DFT results

According to PBE+D3(BJ), monoclinic ordered Sb2Se1.5Te1.5 (space group C2/m, no. 12) has a volume of 29.3 Å³ per atom. At the EAM (force field) level, rhombohedral MgAl (space group R-3m, no. 166) (+0.5% uniaxial deformation along [1-100]) shows a volume of 19.3 Å³ per atom. According to SevenNet-l3i5 (machine-learned potential), orthorhombic Sr3Ir2O7 (space group Ccce, no. 68) (+2% uniaxial deformation along [100]) has a volume of 13.8 Å³ per atom. According to DFT-PBEsol, AlB2-type NbB2 (ε_biax = +2.4% in the (0001) plane) has a volume of 9.4 Å³ per atom. According to rigid-ion Morse (force field), tetragonal Ba2ZrTiO6 (space group P4/mmm, no. 123) (ε_biax = +1% in the (110) plane) has a volume of 14.0 Å³ per atom. At the DFT-PBE level, NbTa2O6 (space group P-3m1) shows a volume of 10.4 Å³ per atom. At the DFT (LDA) level, cubic CuGeAs (space group F-43m, no. 216) shows a volume of 16.8 Å³ per atom. According to DFT-PBE, trigonal HgZn3Se2Te2 (space group P3m1, no. 156) has a volume of 28.2 Å³ per atom. At the DFT-PBEsol level, cubic Cd2PdIn (space group F-43m, no. 216) shows a volume of 18.8 Å³ per atom. At the DFT (LDA) level, rock-salt InSb (space group Fm-3m, no. 225) (ε_biax = +1% in the (001) plane) shows a volume of 26.8 Å³ per atom. In the lab, unstrained InSb (F-43m) shows a volume of 34.12 Å³/atom (diffraction). According to DFT-PBE, SbO2 (space group Fm-3m) has a volume of 12.6 Å³ per atom. Measurements on SbO2 (Pna21) find a volume of 12.81 Å³/atom (diffraction). According to DFT-PBEsol, monoclinic ordered Mg0.25Zn0.75S (space group Pm, no. 6) (Pm ordered phase, 33% dissimilar pairs) has a volume of 20.0 Å³ per atom. At the PET-OMat-S (machine-learned potential) level, orthorhombic Pb2FeTaO6 (space group Pmm2, no. 25) (ε_biax = -1% in the (010) plane) (remark: not the ground state) shows a volume of 13.2 Å³ per atom. According to TPSS, BaPbSn2O6 (space group Pmm2) (at 4 GPa) has a volume of 13.8 Å³ per atom. At the DFT-PBEsol level, Ta3AlC2 (space group P63/mmc) (+2.4% biaxial strain in the (0001) plane) shows a volume of 13.4 Å³ per atom. In the lab, unstrained Ta3AlC2 (P63/mmc) shows a volume of 13.32 Å³/atom (293 K, diffraction). According to revPBE, tetragonal BaRh2P2 (space group I4/mmm, no. 139) has a volume of 20.5 Å³ per atom. According to DFT (LDA), HfZr3O8 (space group P-4m2) has a volume of 10.7 Å³ per atom. According to MACE-MPA-0 (machine-learned potential), orthorhombic CoNi2Si6 (space group Immm, no. 71) (10 GPa) has a volume of 12.6 Å³ per atom. According to DFT-PBE, orthorhombic SrSbBr (space group Fmmm, no. 69) has a volume of 34.5 Å³ per atom. According to PBE+D3(BJ), VReS3Te (space group P3m1) has a volume of 18.8 Å³ per atom. According to rev-vdW-DF2, rhombohedral BiSbSe3 (space group R3m, no. 160) has a volume of 28.0 Å³ per atom. According to r2SCAN+rVV10, MnCl2 (space group C2/m) has a volume of 22.5 Å³ per atom. According to PET-OMat-S (machine-learned potential), monoclinic RuCo2NiSi8 (space group Cm, no. 8) has a volume of 13.6 Å³ per atom. At the MACE-MPA-0 (machine-learned potential) level, monoclinic CuZr (space group Cm, no. 8) shows a volume of 17.8 Å³ per atom.